Benchmark for Se (R-3)

Lattice constant c. Calculations give 4.481 Å with r2SCAN+D3(BJ). Measurements give 4.429 Å (diffraction) and 4.43 Å (rhombohedral).

Density. Calculations give 4.897 g/cm³ with rev-vdW-DF2, 4.806 g/cm³ with r2SCAN+D3(BJ), 4.82 g/cm³ with r2SCAN+rVV10, 3.97 g/cm³ with DFT-PBE and 4.79 g/cm³ with r2SCAN+D3. Measurements give 4.71 g/cm³ (rhombohedral Se6).